[HSE06 with spin-orbit coupling] PbBi2S4 (R-3m): theoretical band gap = 0.71 eV
[DFT-HSE06] Ba6Si2O9S (Fm-3m): theoretical band gap = 4.77 eV
[DFT-PBEsol] ZrTiTc (P3m1): magnetization M = 0.00 μ_B/atom
[DFT-PBEsol] Ta (P2/m): volume per atom = 17.7 Å³/atom; vs experiment: Ta (P-421m): volume 18.44 Å³/atom (295 K, diffraction)
[r²SCAN+U] Ca2 Li1 Mn2 Na1 O24 P6 V4 (P1): E_form = -2.63 eV atom⁻¹
[DFT-HSE06] copper tantalum oxide (Cu3Ta4O12) (Immm): magnetization M = 0.05 μ_B/atom
[HSEsol] Cd7Zn24AlPTe31 (R3m): density = 5.72 g/cm³, signed distance to the hull of all other phases (positive above) = 19 meV per atom
[r²SCAN+U] Ba1 Cu1 La1 O6 Ti1 (Pma2): volume per atom = 12.3 Å³/atom
[DFT-r2SCAN] hafnium gallium silicide (Hf3GaSi2) (Cmcm): bulk modulus K = 151 GPa
[DFT-r2SCAN] Ta4Nb12C15 (P3m1): bulk modulus K = 299 GPa
[DFT-r2SCAN] Lu1 O4 P1 (I4_1/a): density = 7.18 g/cm³, signed distance to the hull of all other phases (positive above) = 78 meV per atom, atomization energy per atom = 6.36 eV atom⁻¹; vs experiment: Lu1 O4 P1 (I41/amd): density 6.53 g/cm³
[DFT-PBEsol] C1 P2 V2 (0001) surface (P6_3/mmc): surface energy = 1.11 J m⁻²
[DFT-r2SCAN] nickel cobalt silicide (Ni2CoSi) (P4/mmm): max. atomic moment = 1.13 μB, saturation magnetisation μ_0M_s = 0.00 T, magnitude of the spin polarisation P at the Fermi energy = 0.00 %, ferromagnetic stabilization energy relative to the lowest competing magnetic order = -13 meV per magnetic atom
[r²SCAN+U] zinc molybdenum oxide (ZnMo2O4) (Pbcm): volume per atom = 12.3 Å³/atom
[r²SCAN+rVV10] KYNb3Cl13 (P3): bulk modulus K = 17 GPa
[DFT-r2SCAN] La1 Mg1 O6 Sr1 Ta1 (111) surface (P2_1): surface energy = 1.39 J m⁻²
[r²SCANh] Ag1 Al6 Ga1 In8 O24 (Amm2): theoretical electronic band gap Eg with SOC included = 1.69 eV, signed distance to the hull of all other phases (positive above) = 59 meV per atom
[DFT-r2SCAN] potassium mercury fluoride (KHgF3) (Pm-3m): bulk modulus K = 60 GPa
[r²SCAN+rVV10] gray Se (11-20) surface: surface energy = 0.21 J m⁻²; vs experiment: Se (P3121): mean surface energy 0.291 J/m² (sessile drop)
[r²SCAN+rVV10] InClF2 (Imma), (010) surface (remark: about 0.5 eV more on a face of like energy): semilocal ionisation potential IP = E_vac − EV = 8.52 eV, E_vac − E_CBM (semilocal DFT) = 6.26 eV
[DFT-r2SCAN] lanthanum sulfide (La2S3) (I-42d): volume per atom = 25.3 Å³/atom; vs experiment: La2S3 (Pnma): volume 25.78 Å³/atom (diffraction)
[r²SCAN+rVV10] Ba1 C1 N2 (01-12) surface (R-3m): ionisation energy = 4.00 eV
[DFT-r2SCAN] Ni3Pt13Cu2 (P31m), (0001) surface, slab: large: DFT-r2SCAN adsorption energy of atomic oxygen = 1.38 eV, r2SCAN-calculated adsorption energy E_ads for OH = 0.81 eV, E_ads(O) − E_ads(OH) (r²SCAN) = 0.57 eV
[r²SCAN+rVV10] O4 Sb1 Sc1 (P2/c): energy separation to the next conduction band at the CBM = 1.27 eV, minimum VB1–VB2 splitting over states near the VBM = 0.00 eV, hole effective mass in the lightest direction = 1.80 mₑ, hole effective mass in the heaviest direction = 5.61 mₑ, depth of the highest opposite-spin valence state below the valence band maximum = 0.00 eV, energy separation between the highest and second-highest valence bands at the VBM k-point = 0.56 eV